Relaxed structures from a DFT study of Sn on Se's site in Sb2Se3 (Pnma)

They can include metastable forms and reference structures, such as a clean host or a free molecule. Learned potentials proposed many of the starting structures, and made any amorphous part.

A periodic cell (Sb24Se35Sn, charge +1, atomic moments summing to 0.5 μB), relaxed in r2SCAN+rVV10:
60
Lattice="0 0 -11.609 0 -11.9659 0 -12.0115 0 0" pbc="T T T"
Sb -4.255 -8.947 -11.199
Sb -4.251 -4.96 -11.188
Sb -4.173 -0.974 -11.226
Se -10.565 -8.982 -10.963
Se -10.479 -4.987 -10.936
Se -10.413 -0.893 -10.722
Se -6.625 -8.966 -10.112
Se -6.628 -4.969 -10.116
Se -6.549 -0.982 -10.133
Sb -11.747 -6.965 -9.687
Sb -11.684 -2.995 -9.507
Se -3.41 -10.965 -9.407
Sb -11.774 -10.833 -9.382
Se -3.453 -6.963 -9.373
Se -3.415 -2.979 -9.384
Sn -9.054 -11.614 -8.59
Se -9.556 -7.024 -8.065
Se -9.489 -3.026 -7.998
Sb -5.578 -10.947 -7.862
Sb -5.619 -6.942 -7.814
Sb -5.58 -2.96 -7.814
Se -0.773 -8.967 -7.312
Se -0.635 -4.968 -7.3
Se -0.657 -1.013 -7.261
Se -4.486 -8.938 -6.431
Se -4.458 -4.958 -6.409
Se -4.465 -0.955 -6.417
Sb -10.253 -5.055 -6.276
Sb -10.44 -8.882 -6.235
Sb -10.311 -1.09 -6.161
Sb -1.739 -3.021 -5.367
Sb -1.806 -10.945 -5.307
Sb -1.823 -6.953 -5.32
Se -7.613 -10.989 -5.222
Se -7.585 -7.013 -5.205
Se -7.56 -3.019 -5.202
Se -11.316 -7.064 -4.428
Se -11.413 -10.981 -4.282
Se -11.362 -3.031 -4.277
Sb -6.414 -9.01 -3.87
Sb -6.419 -0.999 -3.873
Sb -6.405 -5.018 -3.828
Se -2.501 -8.924 -3.537
Se -2.42 -5.013 -3.513
Se -2.511 -1.044 -3.537
Se -8.571 -8.967 -2.253
Se -8.566 -4.981 -2.239
Se -8.568 -0.994 -2.247
Sb -0.336 -0.925 -2.071
Sb -0.296 -8.97 -1.9
Sb -0.249 -4.94 -1.861
Se -5.326 -10.963 -1.52
Se -5.372 -6.976 -1.512
Se -5.353 -2.989 -1.531
Se -1.573 -10.931 -0.729
Se -1.53 -6.931 -0.609
Se -1.437 -2.95 -0.597
Sb -7.721 -10.956 -0.511
Sb -7.72 -2.991 -0.459
Sb -7.745 -6.977 -0.438

A periodic cell (Sb24Se35Sn, charge +3, atomic moments summing to 0.5 μB), relaxed in r2SCAN+rVV10:
60
Lattice="0 0 -11.609 0 -11.9659 0 -12.0115 0 0" pbc="T T T"
Sb -4.27 -4.973 -11.173
Sb -4.284 -8.977 -11.125
Sb -4.302 -0.989 -11.105
Se -10.537 -9.156 -10.754
Se -10.528 -5.001 -10.845
Se -10.532 -0.866 -10.798
Se -6.676 -4.998 -10.12
Sb -0.273 -10.976 -10.003
Se -6.658 -8.906 -10.015
Se -6.678 -1.086 -10.016
Sb -11.75 -3.002 -9.53
Sn -8.707 -10.948 -9.377
Sb -11.766 -6.995 -9.44
Se -3.46 -6.976 -9.351
Se -3.492 -10.977 -9.315
Se -3.469 -2.996 -9.346
Se -9.496 -7.013 -8.02
Se -9.521 -2.948 -8.028
Sb -5.612 -6.939 -7.752
Sb -5.621 -3.003 -7.729
Sb -5.621 -10.945 -7.613
Se -0.627 -8.993 -7.255
Se -0.611 -4.985 -7.282
Se -0.675 -0.948 -7.246
Se -4.422 -4.965 -6.357
Se -4.45 -8.925 -6.349
Sb -10.176 -4.968 -6.334
Se -4.447 -0.997 -6.345
Sb -10.319 -8.879 -6.11
Sb -10.367 -1.059 -6.118
Sb -1.762 -10.96 -5.365
Sb -1.756 -3.001 -5.354
Sb -1.735 -6.921 -5.336
Se -7.542 -11.025 -5.237
Se -7.563 -7.012 -5.184
Se -7.555 -3.059 -5.188
Se -11.29 -2.913 -4.353
Se -11.29 -7.017 -4.333
Se -11.417 -10.948 -4.223
Sb -6.376 -9.013 -3.864
Sb -6.363 -1.053 -3.874
Sb -6.382 -5.029 -3.793
Se -2.511 -8.926 -3.525
Se -2.334 -4.965 -3.512
Se -2.487 -1.022 -3.53
Se -8.619 -8.982 -2.31
Se -8.617 -1.037 -2.326
Se -8.574 -5.009 -2.228
Sb -0.327 -8.88 -2.096
Sb -0.284 -1.02 -2.098
Sb -0.216 -4.957 -1.723
Se -5.293 -10.97 -1.578
Se -5.396 -7.008 -1.463
Se -5.394 -2.99 -1.477
Sb -7.763 -10.999 -0.788
Se -1.588 -10.937 -0.753
Se -1.497 -6.945 -0.567
Se -1.471 -2.935 -0.564
Sb -7.761 -6.962 -0.403
Sb -7.768 -3.059 -0.428

A periodic cell (Sb24Se35Sn, charge -2), relaxed in r2SCAN+rVV10:
60
Lattice="0 0 -11.609 0 -11.9659 0 -12.0115 0 0" pbc="T T T"
Sb -4.287 -4.966 -11.196
Se -10.542 -9.02 -11.01
Sb -4.2 -9.029 -11.038
Se -10.518 -5.03 -11.017
Se -10.562 -1.018 -10.993
Sb -4.202 -0.919 -11.033
Se -6.619 -8.997 -10.011
Se -6.596 -4.969 -9.979
Se -6.626 -0.984 -10.021
Sb -11.87 -10.998 -9.682
Sb -11.678 -7.017 -9.635
Sb -11.699 -3.037 -9.645
Se -3.284 -10.975 -9.362
Se -3.413 -6.98 -9.3
Se -3.419 -2.967 -9.292
Se -9.627 -10.985 -8.152
Se -9.493 -7.005 -8.113
Se -9.512 -3.005 -8.124
Sb -5.586 -6.947 -7.783
Sb -5.595 -2.98 -7.785
Sb -5.822 -10.932 -7.585
Se -0.697 -0.991 -7.362
Se -0.689 -8.979 -7.343
Se -0.636 -4.991 -7.344
Se -4.473 -8.936 -6.365
Se -4.455 -4.955 -6.368
Se -4.493 -0.956 -6.363
Sb -10.225 -9.086 -6.266
Sb -10.258 -5.019 -6.319
Sb -10.264 -0.965 -6.299
Sb -1.756 -10.938 -5.493
Sb -1.743 -6.988 -5.401
Sb -1.752 -2.961 -5.375
Sn -7.758 -10.98 -5.342
Se -7.585 -6.972 -5.154
Se -7.597 -3.091 -5.172
Se -11.337 -10.981 -4.449
Se -11.358 -6.971 -4.369
Se -11.362 -2.999 -4.367
Sb -6.361 -8.951 -3.858
Sb -6.38 -1.086 -3.911
Sb -6.417 -5.02 -3.779
Se -2.455 -8.974 -3.61
Se -2.504 -4.973 -3.577
Se -2.466 -0.969 -3.602
Se -8.493 -8.967 -2.177
Se -8.55 -5 -2.165
Se -8.513 -1.011 -2.206
Sb -0.284 -8.913 -2.017
Sb -0.332 -4.942 -2.029
Sb -0.297 -0.98 -2.02
Se -5.313 -10.967 -1.428
Se -5.345 -6.948 -1.368
Se -5.354 -3.024 -1.396
Se -1.519 -10.92 -0.737
Se -1.538 -6.95 -0.693
Se -1.549 -2.93 -0.689
Sb -7.695 -11.005 -0.419
Sb -7.731 -2.994 -0.38
Sb -7.715 -7.036 -0.333

A periodic cell (Sb24Se35Sn), relaxed in r2SCAN+rVV10 with forces of up to 0.15 eV/Å left:
60
Lattice="0 0 -11.609 0 -11.9659 0 -12.0115 0 0" pbc="T T T"
Sb -4.234 -8.917 -11.167
Sb -4.202 -4.954 -11.184
Sb -4.216 -0.978 -11.198
Se -10.468 -9.002 -10.957
Se -10.487 -5.03 -10.981
Se -10.448 -1.043 -10.985
Se -6.633 -4.881 -10.116
Se -6.578 -0.99 -10.071
Se -6.568 -8.944 -9.974
Sb -11.661 -11.015 -9.671
Sb -11.68 -3.014 -9.654
Sb -11.7 -7.01 -9.641
Se -3.438 -10.961 -9.316
Se -3.46 -6.918 -9.284
Se -3.418 -2.974 -9.321
Se -9.538 -6.988 -8.051
Se -9.531 -3.005 -8.06
Se -9.504 -10.981 -8.029
Sb -5.668 -10.919 -8.004
Sb -5.618 -3.015 -7.87
Sb -5.638 -6.967 -7.775
Se -0.694 -8.973 -7.301
Se -0.671 -4.97 -7.286
Se -0.732 -0.984 -7.321
Se -4.487 -0.992 -6.46
Se -4.58 -8.981 -6.412
Se -4.479 -4.96 -6.359
Sb -10.291 -5.003 -6.274
Sb -10.333 -0.995 -6.264
Sb -10.31 -8.992 -6.244
Sb -1.802 -10.938 -5.415
Sb -1.774 -6.946 -5.375
Sb -1.776 -2.952 -5.347
Se -7.59 -7.069 -5.155
Se -7.583 -3.153 -5.171
Sn -8.052 -11.253 -4.726
Se -11.416 -10.961 -4.363
Se -11.404 -6.981 -4.316
Se -11.403 -2.979 -4.285
Sb -6.045 -1.236 -4.228
Sb -6.313 -5.106 -3.953
Sb -6.32 -9.037 -3.845
Se -2.531 -8.962 -3.564
Se -2.519 -4.972 -3.538
Se -2.5 -0.955 -3.54
Se -8.518 -0.753 -2.362
Se -8.486 -8.918 -2.197
Se -8.469 -5.007 -2.204
Sb -0.376 -8.937 -2
Sb -0.339 -4.947 -2.013
Sb -0.315 -0.954 -2.012
Se -5.297 -10.918 -1.407
Se -5.307 -6.956 -1.361
Se -5.23 -3.006 -1.433
Se -1.525 -10.928 -0.609
Se -1.536 -6.942 -0.629
Se -1.509 -2.939 -0.639
Sb -7.737 -10.958 -0.486
Sb -7.739 -6.951 -0.438
Sb -7.6 -3.056 -0.431

A periodic cell (Sb24Se35Sn, charge +4), relaxed in r2SCAN+rVV10:
60
Lattice="0 0 -11.609 0 -11.9659 0 -12.0115 0 0" pbc="T T T"
Sb -4.175 -8.999 -11.198
Sb -4.183 -1.001 -11.192
Se -10.434 -8.961 -11.041
Se -10.409 -5.007 -11.016
Sb -4.032 -5.004 -10.953
Se -10.427 -1.042 -11.048
Se -6.666 -5.028 -10.319
Se -6.607 -8.952 -10.187
Se -6.598 -1.069 -10.162
Sb -11.586 -10.981 -9.704
Sb -11.662 -6.983 -9.711
Sb -11.652 -3.004 -9.736
Se -3.452 -10.985 -9.402
Se -3.474 -6.997 -9.296
Se -3.459 -3.027 -9.293
Se -9.414 -10.959 -8.125
Se -9.479 -6.95 -8.072
Se -9.465 -2.999 -8.089
Sb -5.656 -10.974 -7.966
Sb -5.701 -7.003 -7.625
Sb -5.694 -2.958 -7.644
Se -0.671 -8.981 -7.346
Se -0.631 -4.955 -7.291
Se -0.669 -0.928 -7.338
Se -4.501 -9.047 -6.471
Sb -10.26 -1.08 -6.464
Se -4.529 -0.921 -6.457
Sb -10.279 -8.866 -6.427
Se -4.44 -4.976 -6.417
Sb -10.307 -4.978 -6.168
Sb -1.798 -10.925 -5.445
Sb -1.741 -6.914 -5.394
Sb -1.742 -2.969 -5.388
Se -7.428 -7.07 -5.167
Se -7.427 -3.001 -5.165
Se -11.358 -6.981 -4.367
Se -11.366 -2.943 -4.354
Sn -8.821 -11.018 -4.316
Se -11.493 -10.922 -4.064
Sb -6.285 -5.029 -3.902
Se -2.525 -8.933 -3.59
Sb -6.168 -8.827 -3.55
Se -2.491 -4.955 -3.576
Se -2.536 -0.968 -3.586
Sb -6.186 -1.242 -3.537
Se -8.538 -9.081 -2.342
Se -8.508 -5.025 -2.306
Se -8.553 -0.96 -2.334
Sb -0.381 -8.894 -1.961
Sb -0.334 -4.932 -2.02
Sb -0.387 -0.963 -1.983
Se -5.35 -7.071 -1.695
Se -5.351 -2.97 -1.68
Se -5.316 -11.002 -1.437
Se -1.522 -10.901 -0.606
Se -1.545 -6.854 -0.585
Se -1.537 -2.995 -0.6
Sb -7.709 -6.912 -0.457
Sb -7.702 -3.159 -0.443
Sb -7.668 -10.999 -0.263

A periodic cell (Sb24Se35Sn, charge -1, atomic moments summing to 0.5 μB), relaxed in r2SCAN+rVV10:
60
Lattice="0 0 -11.609 0 -11.9659 0 -12.0115 0 0" pbc="T T T"
Sb -4.239 -8.975 -11.103
Sb -4.265 -4.968 -11.14
Sb -4.241 -0.979 -11.092
Se -10.523 -9.031 -10.999
Se -10.51 -5.041 -11.005
Se -10.537 -1.038 -10.989
Se -6.621 -8.992 -10.021
Se -6.616 -4.981 -9.986
Se -6.624 -0.98 -10.009
Sb -11.788 -11.01 -9.658
Sb -11.682 -7.03 -9.637
Sb -11.7 -3.041 -9.643
Se -3.398 -10.97 -9.324
Se -3.425 -6.981 -9.293
Se -3.429 -2.97 -9.277
Se -9.589 -10.993 -8.13
Se -9.5 -7.007 -8.098
Se -9.516 -3.022 -8.106
Sb -5.675 -10.929 -7.776
Sb -5.604 -6.942 -7.78
Sb -5.618 -2.983 -7.778
Se -0.678 -1.004 -7.351
Se -0.676 -8.986 -7.337
Se -0.642 -5.002 -7.325
Se -4.461 -8.949 -6.401
Se -4.466 -4.96 -6.358
Se -4.513 -0.952 -6.365
Sb -10.255 -9.044 -6.276
Sb -10.266 -5.019 -6.295
Sb -10.274 -1.001 -6.292
Sb -1.751 -10.956 -5.434
Sb -1.74 -6.985 -5.397
Sb -1.752 -2.979 -5.378
Sn -7.729 -10.989 -5.328
Se -7.592 -3.097 -5.17
Se -7.559 -6.987 -5.15
Se -11.342 -10.987 -4.402
Se -11.361 -6.996 -4.351
Se -11.366 -2.999 -4.353
Sb -6.298 -8.959 -3.862
Sb -6.358 -1.105 -3.892
Sb -6.383 -5.024 -3.832
Se -2.476 -8.984 -3.596
Se -2.5 -4.984 -3.574
Se -2.481 -0.984 -3.59
Se -8.471 -8.978 -2.219
Se -8.527 -4.997 -2.179
Se -8.506 -1.02 -2.209
Sb -0.324 -8.94 -1.997
Sb -0.333 -4.957 -2.018
Sb -0.327 -0.976 -1.999
Se -5.315 -10.974 -1.427
Se -5.327 -6.943 -1.353
Se -5.335 -3.021 -1.356
Se -1.56 -10.935 -0.691
Se -1.541 -6.954 -0.673
Se -1.547 -2.953 -0.672
Sb -7.713 -10.99 -0.441
Sb -7.727 -7.002 -0.381
Sb -7.733 -3.012 -0.385

A periodic cell (Sb24Se35Sn, charge +1, atomic moments summing to 0.6 μB), relaxed in r2SCAN+rVV10:
60
Lattice="0 0 -11.609 0 -11.9659 0 -12.0115 0 0" pbc="T T T"
Sb -4.263 -0.966 -11.293
Sb -4.259 -8.925 -11.234
Sb -4.23 -4.947 -11.208
Se -10.467 -5.009 -10.954
Se -10.466 -8.968 -10.927
Se -10.46 -1.026 -10.938
Se -6.662 -4.895 -10.164
Se -6.621 -1.002 -10.152
Se -6.592 -8.948 -10.031
Sb -11.644 -10.981 -9.61
Sb -11.695 -6.981 -9.61
Sb -11.68 -3.004 -9.621
Se -3.462 -10.972 -9.397
Se -3.478 -6.937 -9.356
Se -3.445 -2.989 -9.411
Sb -5.683 -10.89 -8.066
Se -9.473 -10.965 -8.002
Se -9.525 -6.966 -8.029
Se -9.514 -2.983 -8.032
Sb -5.627 -3.067 -7.929
Sb -5.626 -6.986 -7.788
Se -0.663 -8.953 -7.27
Se -0.679 -0.957 -7.29
Se -0.658 -4.95 -7.243
Se -4.435 -1.002 -6.583
Se -4.593 -9.02 -6.441
Se -4.46 -4.971 -6.418
Sb -10.295 -1.007 -6.262
Sb -10.297 -8.947 -6.226
Sb -10.28 -5 -6.226
Sb -1.772 -10.904 -5.333
Sb -1.761 -6.913 -5.342
Sb -1.743 -2.934 -5.303
Se -7.572 -7.069 -5.188
Se -7.532 -3.157 -5.178
Sn -7.91 -11.504 -4.588
Se -11.395 -10.942 -4.285
Se -11.383 -6.959 -4.305
Se -11.364 -2.95 -4.266
Sb -5.774 -1.41 -4.342
Sb -6.321 -5.119 -3.919
Sb -6.446 -9.013 -3.767
Se -2.529 -8.933 -3.521
Se -2.499 -4.947 -3.514
Se -2.462 -0.932 -3.493
Se -8.506 -5.019 -2.255
Se -8.661 -0.767 -2.303
Se -8.6 -8.918 -2.197
Sb -0.363 -8.913 -1.954
Sb -0.324 -4.928 -1.955
Sb -0.268 -0.931 -1.958
Se -5.388 -10.932 -1.459
Se -5.378 -7.014 -1.472
Se -5.304 -3.004 -1.504
Se -1.5 -10.906 -0.58
Se -1.535 -6.91 -0.597
Se -1.498 -2.935 -0.602
Sb -7.789 -6.945 -0.467
Sb -7.668 -3.037 -0.469
Sb -7.802 -10.969 -0.442

A periodic cell (Sb24Se35Sn, charge +3, atomic moments summing to 0.5 μB), relaxed in r2SCAN+rVV10 with forces of up to 0.11 eV/Å left:
60
Lattice="0 0 -11.609 0 -11.9659 0 -12.0115 0 0" pbc="T T T"
Sb -4.173 -8.973 -11.185
Sb -4.183 -1.034 -11.194
Se -10.435 -8.973 -11.043
Se -10.418 -5.011 -11.009
Sb -4.051 -4.998 -11.032
Se -10.43 -1.033 -11.04
Se -6.656 -5.033 -10.289
Se -6.606 -8.966 -10.177
Se -6.599 -1.057 -10.153
Sb -11.595 -10.982 -9.707
Sb -11.665 -6.994 -9.71
Sb -11.653 -2.999 -9.72
Se -3.443 -10.989 -9.402
Se -3.494 -6.989 -9.312
Se -3.483 -3.031 -9.315
Se -9.446 -10.959 -8.091
Se -9.508 -6.972 -8.055
Se -9.492 -2.983 -8.071
Sb -5.632 -10.977 -7.955
Sb -5.722 -6.992 -7.63
Sb -5.718 -2.978 -7.64
Se -0.7 -8.975 -7.334
Se -0.637 -4.957 -7.3
Se -0.694 -0.935 -7.333
Se -4.502 -9.03 -6.472
Se -4.52 -0.948 -6.464
Sb -10.315 -8.915 -6.359
Se -4.443 -4.98 -6.424
Sb -10.3 -1.05 -6.392
Sb -10.293 -4.984 -6.213
Sb -1.857 -10.914 -5.433
Sb -1.75 -6.904 -5.403
Sb -1.75 -2.964 -5.398
Se -7.418 -7.069 -5.151
Se -7.434 -2.987 -5.162
Se -11.379 -6.977 -4.356
Se -11.38 -2.948 -4.351
Sn -8.638 -11.021 -4.281
Se -11.481 -10.927 -4.229
Sb -6.288 -5.014 -3.871
Sb -6.144 -8.877 -3.565
Se -2.56 -8.92 -3.588
Se -2.495 -4.951 -3.57
Sb -6.188 -1.141 -3.597
Se -2.554 -0.976 -3.586
Se -8.511 -9.068 -2.33
Se -8.493 -5.02 -2.284
Se -8.53 -0.975 -2.322
Sb -0.389 -8.934 -2.024
Sb -0.33 -4.938 -2.022
Sb -0.385 -0.948 -2.036
Se -5.317 -7.035 -1.639
Se -5.315 -2.999 -1.612
Se -5.321 -10.997 -1.45
Se -1.527 -10.916 -0.629
Se -1.528 -6.88 -0.611
Se -1.514 -2.973 -0.619
Sb -7.674 -6.909 -0.437
Sb -7.653 -3.15 -0.421
Sb -7.669 -11.001 -0.276

A periodic cell (Sb24Se35Sn, charge +4), relaxed in r2SCAN+rVV10 with forces of up to 0.12 eV/Å left:
60
Lattice="0 0 -11.609 0 -11.9659 0 -12.0115 0 0" pbc="T T T"
Sb -4.152 -8.887 -11.162
Sb -4.168 -1.146 -11.171
Se -10.48 -5.022 -10.96
Se -10.399 -0.983 -10.994
Se -10.389 -9.07 -10.906
Sb -4.193 -5.031 -10.781
Se -6.629 -8.938 -10.258
Sb -11.942 -11.008 -10.151
Se -6.751 -5.007 -10.177
Se -6.646 -1.126 -10.247
Sb -11.649 -7.043 -9.583
Sb -11.634 -2.979 -9.637
Se -3.319 -11.04 -9.527
Se -3.547 -7.075 -9.174
Se -3.569 -2.971 -9.161
Sb -5.763 -10.993 -8.562
Se -9.471 -7.008 -8.009
Se -9.463 -2.955 -8.022
Sb -5.927 -7.051 -7.594
Sb -5.972 -3 -7.627
Se -8.615 -10.865 -7.385
Se -0.511 -9.003 -7.278
Se -0.592 -4.969 -7.332
Se -0.489 -0.916 -7.282
Se -4.766 -9.251 -6.596
Se -4.578 -5.009 -6.47
Se -4.926 -0.769 -6.533
Sb -10.199 -4.975 -6.323
Sb -10.23 -8.856 -6.048
Sb -10.237 -1.098 -6.042
Sn -6.781 -10.907 -5.471
Sb -1.695 -10.939 -5.475
Sb -1.739 -6.914 -5.433
Sb -1.751 -2.958 -5.443
Se -7.475 -7.141 -5.133
Se -7.482 -3.032 -5.094
Se -11.419 -6.891 -4.277
Se -11.412 -3.007 -4.303
Se -11.408 -10.956 -4.241
Sb -6.302 -5.07 -3.935
Se -2.533 -8.941 -3.622
Se -2.522 -4.937 -3.621
Se -2.536 -0.99 -3.626
Sb -6.136 -8.829 -3.297
Sb -6.124 -1.276 -3.347
Se -8.51 -0.985 -2.353
Se -8.516 -9.03 -2.289
Se -8.572 -5.057 -2.346
Sb -0.361 -8.848 -2.133
Sb -0.355 -1.067 -2.119
Sb -0.438 -4.959 -1.922
Se -5.399 -3.146 -1.567
Se -5.345 -11.019 -1.517
Se -5.37 -6.911 -1.485
Se -1.516 -10.93 -0.772
Se -1.581 -6.957 -0.601
Se -1.57 -2.929 -0.576
Sb -7.77 -11.047 -0.451
Sb -7.843 -6.934 -0.482
Sb -7.831 -3.159 -0.53

A periodic cell (Sb24Se35Sn, charge +4), relaxed in r2SCAN+rVV10 with forces of up to 0.11 eV/Å left:
60
Lattice="0 0 -11.609 0 -11.9659 0 -12.0115 0 0" pbc="T T T"
Se -10.375 -8.991 -11.069
Se -10.417 -4.99 -11.053
Sb -4.081 -8.837 -10.984
Se -10.476 -1.031 -10.981
Sb -4.051 -4.989 -10.903
Sb -4.121 -1.003 -10.949
Se -6.576 -8.962 -10.257
Se -6.604 -5.032 -10.342
Se -6.585 -0.997 -10.107
Sb -11.584 -6.998 -9.79
Sb -11.603 -10.903 -9.636
Sb -11.721 -3.06 -9.642
Se -3.445 -10.923 -9.254
Se -3.454 -6.958 -9.172
Se -3.461 -3.021 -9.2
Sb -5.815 -10.904 -8.098
Se -9.561 -2.975 -8.093
Se -9.455 -10.955 -8.02
Se -9.552 -6.963 -8.029
Sb -5.871 -3.006 -7.778
Sb -5.823 -6.977 -7.607
Se -0.741 -0.952 -7.436
Se -0.675 -8.934 -7.315
Se -0.739 -4.989 -7.333
Se -4.621 -9.019 -6.483
Se -4.811 -0.946 -6.528
Se -4.53 -4.955 -6.45
Sb -10.344 -4.928 -6.268
Sb -10.421 -0.985 -6.315
Sb -10.306 -8.95 -6.24
Sb -1.783 -3.079 -5.568
Sb -1.808 -10.81 -5.548
Se -7.664 -3.185 -5.396
Sb -1.819 -6.945 -5.325
Se -7.487 -6.958 -5.12
Sn -7.499 -0.562 -4.9
Se -11.494 -11.006 -4.405
Se -11.473 -2.924 -4.413
Se -11.427 -6.961 -4.314
Sb -6.28 -4.909 -3.935
Se -2.565 -8.968 -3.585
Sb -6.207 -8.766 -3.6
Se -2.53 -4.931 -3.604
Se -2.491 -0.942 -3.557
Sb -5.031 -0.972 -3.119
Se -8.515 -9.079 -2.393
Se -8.549 -0.993 -2.359
Se -8.489 -4.936 -2.328
Sb -0.357 -8.936 -2.063
Sb -0.33 -4.924 -2.08
Se -5.326 -7.04 -1.723
Sb -0.171 -0.936 -1.631
Se -5.206 -10.937 -1.458
Se -5.2 -3.013 -1.495
Se -1.491 -6.923 -0.7
Sb -7.755 -11.012 -0.586
Sb -7.73 -2.993 -0.601
Se -1.533 -2.942 -0.628
Se -1.505 -10.893 -0.547
Sb -7.708 -6.93 -0.536

A periodic cell (Sb24Se35Sn, charge +2), relaxed in r2SCAN+rVV10 with forces of up to 0.11 eV/Å left:
60
Lattice="0 0 -11.609 0 -11.9659 0 -12.0115 0 0" pbc="T T T"
Sb -4.251 -9.118 -11.265
Sb -4.313 -1.11 -11.316
Sb -4.194 -5.093 -11.121
Se -10.418 -8.897 -10.96
Se -10.439 -4.934 -10.962
Se -10.498 -0.946 -10.929
Se -6.661 -5.138 -10.245
Se -6.618 -9.027 -10.143
Se -6.654 -1.096 -10.149
Sb -11.621 -6.913 -9.629
Sb -11.584 -10.851 -9.509
Sb -11.674 -2.965 -9.528
Se -3.474 -11.036 -9.444
Se -3.445 -7.068 -9.379
Se -3.469 -3.131 -9.444
Se -9.39 -10.883 -7.998
Sb -5.669 -10.913 -8.024
Se -9.471 -6.89 -8.023
Se -9.486 -2.901 -8.047
Sb -5.659 -3.105 -7.881
Sb -5.601 -7.045 -7.797
Se -0.593 -8.864 -7.276
Se -0.598 -4.879 -7.257
Se -0.593 -0.887 -7.315
Se -4.331 -1.081 -6.725
Se -4.511 -9.082 -6.466
Se -4.461 -5.026 -6.442
Sb -10.235 -8.851 -6.191
Sb -10.215 -4.892 -6.218
Sb -10.242 -0.9 -6.22
Sb -1.709 -10.761 -5.394
Sb -1.72 -6.818 -5.309
Se -7.429 -3.002 -5.278
Sb -1.63 -2.858 -5.329
Se -7.49 -7.069 -5.186
Sn -7.339 -0.321 -4.367
Se -11.358 -10.879 -4.308
Se -11.332 -6.881 -4.3
Se -11.271 -2.883 -4.273
Sb -4.92 -1.894 -4.196
Sb -6.347 -5.042 -3.889
Sb -6.381 -8.9 -3.611
Se -2.483 -8.859 -3.539
Se -2.446 -4.868 -3.526
Se -2.408 -0.805 -3.546
Se -8.63 -9.101 -2.297
Se -8.567 -5.027 -2.318
Se -8.652 -1.03 -2.19
Sb -0.309 -8.863 -1.953
Sb -0.274 -4.863 -1.959
Se -5.443 -7.156 -1.735
Sb -0.18 -0.875 -1.698
Se -5.407 -11.061 -1.493
Se -5.389 -3.088 -1.5
Se -1.486 -6.855 -0.623
Se -1.514 -2.877 -0.602
Se -1.492 -10.819 -0.544
Sb -7.832 -7.008 -0.542
Sb -7.791 -3.09 -0.472
Sb -7.782 -11.054 -0.381

A periodic cell (Sb24Se35Sn, charge +2), relaxed in r2SCAN+rVV10 with forces of up to 0.12 eV/Å left:
60
Lattice="0 0 -11.609 0 -11.9659 0 -12.0115 0 0" pbc="T T T"
Sb -4.191 -8.878 -11.197
Sb -4.099 -5.029 -11.082
Se -10.41 -1.026 -11.052
Sb -4.174 -0.993 -11.091
Se -10.437 -8.979 -11.025
Se -10.434 -5.005 -11.018
Se -6.675 -4.9 -10.251
Se -6.614 -8.921 -10.171
Se -6.621 -0.984 -10.135
Sb -11.601 -10.987 -9.715
Sb -11.664 -6.993 -9.688
Sb -11.608 -2.99 -9.678
Se -3.46 -10.932 -9.347
Se -3.518 -6.945 -9.303
Se -3.495 -2.956 -9.267
Se -9.481 -10.958 -8.051
Se -9.533 -6.97 -8.053
Sb -5.692 -10.893 -7.992
Se -9.488 -2.96 -8.034
Sb -5.716 -2.898 -7.667
Sb -5.783 -6.911 -7.623
Se -0.746 -8.968 -7.369
Se -0.643 -4.955 -7.306
Se -0.71 -0.956 -7.332
Se -4.528 -8.928 -6.491
Se -4.461 -4.947 -6.429
Se -4.67 -0.833 -6.399
Sb -10.38 -8.946 -6.318
Sb -10.338 -0.979 -6.285
Sb -10.285 -4.975 -6.24
Sb -1.886 -10.938 -5.471
Sb -1.778 -6.929 -5.397
Sb -1.771 -2.976 -5.424
Se -7.487 -7.088 -5.191
Se -7.374 -3.014 -5.089
Se -11.52 -10.942 -4.373
Sn -8.449 -10.802 -4.387
Se -11.406 -6.972 -4.345
Se -11.419 -2.96 -4.34
Sb -6.287 -5.09 -3.874
Sb -6.12 -9.043 -3.807
Se -2.562 -8.938 -3.598
Se -2.516 -4.955 -3.575
Se -2.581 -0.977 -3.605
Sb -6.027 -1.193 -3.508
Se -8.44 -0.829 -2.435
Se -8.462 -8.95 -2.336
Se -8.471 -4.99 -2.264
Sb -0.398 -8.944 -2.051
Sb -0.35 -4.925 -2.031
Sb -0.419 -0.953 -2.018
Se -5.272 -2.994 -1.568
Se -5.295 -10.94 -1.487
Se -5.224 -6.893 -1.425
Se -1.552 -10.914 -0.629
Se -1.524 -6.908 -0.641
Se -1.54 -2.951 -0.627
Sb -7.673 -10.89 -0.4
Sb -7.628 -6.84 -0.405
Sb -7.635 -3.068 -0.429
